## AlTaO4 in I41md
HSE results
volume: 10 Å³/atom
experiment: AlTaO4 (C2/m): volume = 11.73 Å³/atom (diffraction)